When Ge3(PO4)F3 (space group R3) is calculated with r²SCAN, the pressure coefficient of the band gap dE_g/dP is -25.2 meV/GPa, the calculated band-gap deformation potential dE_g/d ln V is 0.36 eV, the calculated rate of change of the minimum vertical gap with the natural logarithm of volume is -0.50 eV and the bulk modulus is 14.2 GPa.
When C11H10N4O3 (space group P-1) is calculated with r2SCAN+rVV10, the pressure coefficient of the band gap dE_g/dP is -31.2 meV/GPa, the calculated band-gap deformation potential dE_g/d ln V is 0.46 eV, the calculated rate of change of the minimum vertical gap with the natural logarithm of volume is 0.30 eV and the bulk modulus is 14.6 GPa.
We ran r2SCAN+rVV10 on C16H20Cl2CuN4O10 (space group P-1) and found that its pressure coefficient of the band gap dE_g/dP is -6.0 meV/GPa, its calculated band-gap deformation potential dE_g/d ln V is 0.10 eV, its calculated rate of change of the minimum vertical gap with the natural logarithm of volume is 0.04 eV and its bulk modulus is 16.9 GPa.
We ran r2SCAN+U on Mn3Cr3Nb2O16 (space group P1, No. 1) and found that its pressure coefficient of the band gap dE_g/dP is -17.2 meV/GPa, its calculated band-gap deformation potential dE_g/d ln V is 2.24 eV, its calculated rate of change of the minimum vertical gap with the natural logarithm of volume is 2.46 eV, its logarithmic derivative of the magnetic moment with respect to volume is 0.44 and its bulk modulus is 131 GPa.
We ran r2SCAN+rVV10 on C8H8Br2 (space group P2_1/c, No. 14) and found that its pressure coefficient of the band gap dE_g/dP is -156 meV/GPa, its calculated band-gap deformation potential dE_g/d ln V is 1.91 eV, its calculated rate of change of the minimum vertical gap with the natural logarithm of volume is 1.49 eV and its bulk modulus is 12.2 GPa.
We ran r2SCAN+rVV10 on BaZnMnTe3 (space group Cmcm, No. 63) and found that its pressure coefficient of the band gap dE_g/dP is -45.0 meV/GPa, its calculated band-gap deformation potential dE_g/d ln V is 1.63 eV, its calculated rate of change of the minimum vertical gap with the natural logarithm of volume is 1.63 eV, its logarithmic derivative of the magnetic moment with respect to volume is 0.09 and its bulk modulus is 36.1 GPa.
We ran r2SCAN+rVV10 on SrCuAlTe3 (space group P2_1/m, No. 11) and found that its pressure coefficient of the band gap dE_g/dP is 0.9 meV/GPa, its calculated band-gap deformation potential dE_g/d ln V is -0.04 eV, its calculated rate of change of the minimum vertical gap with the natural logarithm of volume is -0.39 eV and its bulk modulus is 43.1 GPa.
We ran r2SCAN+U on Zn3MnFe8O16 (space group P-4m2, No. 115) and found that its pressure coefficient of the band gap dE_g/dP is -16.1 meV/GPa, its calculated band-gap deformation potential dE_g/d ln V is 2.91 eV, its logarithmic derivative of the magnetic moment with respect to volume is 0.09 and its bulk modulus is 181 GPa.
When BaNbF6 (space group P-1, No. 2) is calculated with r²SCAN, the pressure coefficient of the band gap dE_g/dP is -30.4 meV/GPa, the calculated band-gap deformation potential dE_g/d ln V is 1.24 eV, the calculated rate of change of the minimum vertical gap with the natural logarithm of volume is 1.15 eV, the logarithmic derivative of the magnetic moment with respect to volume is 0.02 and the bulk modulus is 40.7 GPa.
When CrOF (space group P2_1/c, No. 14) is calculated with r2SCAN+U, the pressure coefficient of the band gap dE_g/dP is 12.2 meV/GPa, the calculated band-gap deformation potential dE_g/d ln V is -1.98 eV, the calculated rate of change of the minimum vertical gap with the natural logarithm of volume is -2.00 eV, the logarithmic derivative of the magnetic moment with respect to volume is 0.16 and the bulk modulus is 163 GPa.
We ran r2SCAN+U on BaCoTeO6 (space group C2, No. 5) and found that its pressure coefficient of the band gap dE_g/dP is -10.6 meV/GPa, its calculated band-gap deformation potential dE_g/d ln V is 1.05 eV, its calculated rate of change of the minimum vertical gap with the natural logarithm of volume is 1.05 eV, its logarithmic derivative of the magnetic moment with respect to volume is 0.97 and its bulk modulus is 99.4 GPa.
When CaZnAsF (space group P4/nmm, No. 129) is calculated with r²SCAN, the pressure coefficient of the band gap dE_g/dP is 12.0 meV/GPa, the calculated band-gap deformation potential dE_g/d ln V is -0.78 eV, the calculated rate of change of the minimum vertical gap with the natural logarithm of volume is -0.78 eV and the bulk modulus is 65.1 GPa.
Measurements on TeO2 (P41212) find a bulk modulus of 45.3 GPa (single crystal, 303 K, resonant ultrasound spectroscopy). When α-TeO2 is calculated with r²SCAN, the pressure coefficient of the band gap dE_g/dP is 25.4 meV/GPa, the calculated band-gap deformation potential dE_g/d ln V is -1.01 eV, the calculated rate of change of the minimum vertical gap with the natural logarithm of volume is -1.25 eV and the bulk modulus is 39.6 GPa.
When Sr6Mn5O15 (space group R32, No. 155) is calculated with r2SCAN+U, the pressure coefficient of the band gap dE_g/dP is 2.6 meV/GPa, the calculated band-gap deformation potential dE_g/d ln V is -0.28 eV, the calculated rate of change of the minimum vertical gap with the natural logarithm of volume is -0.37 eV, the logarithmic derivative of the magnetic moment with respect to volume is 0.26 and the bulk modulus is 110 GPa.
When Na3B5O9·H2O (space group Pca21) is calculated with r²SCAN, the pressure coefficient of the band gap dE_g/dP is 92.7 meV/GPa, the calculated band-gap deformation potential dE_g/d ln V is -6.70 eV, the calculated rate of change of the minimum vertical gap with the natural logarithm of volume is -6.70 eV and the bulk modulus is 72.3 GPa.
When Sr2Cu(BO3)2 (space group P2_1/c, No. 14) is calculated with r²SCAN, the pressure coefficient of the band gap dE_g/dP is 1.5 meV/GPa, the calculated band-gap deformation potential dE_g/d ln V is -0.11 eV, the calculated rate of change of the minimum vertical gap with the natural logarithm of volume is -1.58 eV, the logarithmic derivative of the magnetic moment with respect to volume is 0.04 and the bulk modulus is 77.3 GPa.